Simulation summary

## monoclinic ordered In$_{0.6}$Ga$_{0.2}$Al$_{0.2}$P [Cm]
DFT (r2SCAN) results
lattice constant a: 21.02 Å
lattice constant b: 4.041 Å
lattice constant c: 5.741 Å
density: 4.220 g/cm³
mean distance to the nearest neighbour: 2.425 Å
β of the conventional cell: 105.8 °

## monoclinic Na$_2$TlInBr$_4$ [P2/m], uniaxial [100] strain of -1.5%
hybrid DFT (HSE06) results
lattice constant a: 7.575 Å
lattice constant b: 4.460 Å
lattice constant c: 8.028 Å
density: 4.426 g/cm³
mean distance to the nearest neighbour: 3.100 Å
shortest distance from Br to its first shell of neighbours: 3.016 Å

## O1-nickel dioxide, uniaxial [1$\bar{1}$00] strain of +1.5%
r2SCAN+D3(BJ) results
lattice constant a: 2.809 Å
lattice constant c: 4.328 Å
density: 5.138 g/cm³
mean distance to the nearest neighbour: 1.862 Å
shortest distance from O to its first shell of neighbours: 1.862 Å
longest distance from O to its first shell of neighbours: 1.873 Å

## Y3PS2 [Immm]
DFT-PBEsol results
lattice constant a: 3.901 Å
lattice constant b: 5.504 Å
lattice constant c: 11.70 Å
density: 4.785 g/cm³
mean distance to the nearest neighbour: 2.740 Å

## monoclinic ordered Cd$_{0.2}$Mg$_{0.6}$Zn$_{0.2}$S$_{0.4}$Te$_{0.6}$ [Cm], (001) biaxial strain, ε = -1.6%
DFT (r2SCAN) results
lattice constant a: 14.14 Å
lattice constant b: 4.244 Å
lattice constant c: 10.62 Å
density: 4.142 g/cm³
mean distance to the nearest neighbour: 2.520 Å
shortest distance from Te to its first shell of neighbours: 2.639 Å

## CsRbGeCl4 [I4mm], -1% uniaxial strain along [110]
hybrid DFT (HSE06) results
lattice constant a: 5.253 Å
lattice constant c: 17.01 Å
density: 3.062 g/cm³
mean distance to the nearest neighbour: 2.847 Å
shortest distance from Ge to its first shell of neighbours: 2.511 Å
longest distance from Ge to its first shell of neighbours: 2.900 Å

## tetragonal Mg$_2$YPd$_3$ [P4/mmm]
DFT (r2SCAN) results
lattice constant a: 3.327 Å
lattice constant c: 9.604 Å
density: 7.134 g/cm³
mean distance to the nearest neighbour: 2.818 Å

## MoAs2 [C2/m], started as C2/m
DFT (r2SCAN) results
lattice constant a: 9.072 Å
lattice constant b: 3.327 Å
lattice constant c: 7.745 Å
density: 8.014 g/cm³
mean distance to the nearest neighbour: 2.545 Å
β of the conventional cell: 119.4 °
measured: a = 9.064, c = 7.718 Å (monoclinic, single crystal, X-ray diffraction, on the paper's own axes)

## Fr2NaGaCl5F [I4mm]
DFT (r2SCAN) results
lattice constant a: 7.448 Å
lattice constant c: 9.700 Å
density: 4.536 g/cm³
mean distance to the nearest neighbour: 2.527 Å
shortest distance from Na to its first shell of neighbours: 2.373 Å
longest distance from Na to its first shell of neighbours: 2.373 Å

## tetragonal HgPbS$_2$ [P$\bar{4}$m2], pressurized to 0.5 GPa
hybrid DFT (HSE06) results
lattice constant a: 4.384 Å
lattice constant c: 6.308 Å
density: 6.463 g/cm³
mean distance to the nearest neighbour: 2.643 Å
shortest distance from S to its first shell of neighbours: 2.581 Å
longest distance from S to its first shell of neighbours: 2.832 Å

## tetragonal Bi$_3$S$_3$O$_2$ [I4/mmm], (001) biaxial strain, ε = +0.8%
r2SCAN+D3(BJ) results
lattice constant a: 3.965 Å
lattice constant c: 42.17 Å
density: 7.566 g/cm³
mean distance to the nearest neighbour: 2.407 Å
shortest distance from Bi to its first shell of neighbours: 2.343 Å
longest distance from Bi to its first shell of neighbours: 2.824 Å
measured: unstrained Bi3S3O2 (I4/mmm): a = 3.967, c = 41.285 Å (diffraction)

## orthorhombic Ta$_3$Ge$_2$Si$_4$ [C222]
DFT (r2SCAN) results
lattice constant a: 4.837 Å
lattice constant b: 8.403 Å
lattice constant c: 6.617 Å
density: 9.883 g/cm³
mean distance to the nearest neighbour: 2.569 Å

## CaPt3Al2 [P6/mmm]
DFT (r2SCAN) results
lattice constant a: 5.594 Å
lattice constant c: 3.900 Å
density: 10.67 g/cm³
mean distance to the nearest neighbour: 2.648 Å
mean distance from Pt to its 8 nearest neighbours: 2.665 Å

## orthorhombic BaAu$_2$InS$_4$ [I222]
DFT (r2SCAN) results
lattice constant a: 6.779 Å
lattice constant b: 7.156 Å
lattice constant c: 8.181 Å
density: 6.479 g/cm³
mean distance to the nearest neighbour: 2.492 Å

## tetragonal AgIn [I4$_1$/amd]
DFT-PBEsol results
lattice constant a: 4.262 Å
lattice constant c: 8.721 Å
density: 9.337 g/cm³
mean distance to the nearest neighbour: 3.014 Å

## chalcostibite copper antimony disulfide [Pnma]
hybrid DFT (HSE06) results
lattice constant a: 6.066 Å
lattice constant b: 3.806 Å
lattice constant c: 14.58 Å
density: 4.921 g/cm³
mean distance to the nearest neighbour: 2.350 Å
shortest distance from Cu to its first shell of neighbours: 2.318 Å
measured: a = 6.016, b = 3.797, c = 14.499 Å (powder XRD, on the paper's own axes), density 4.98 g/cm³ (orthorhombic)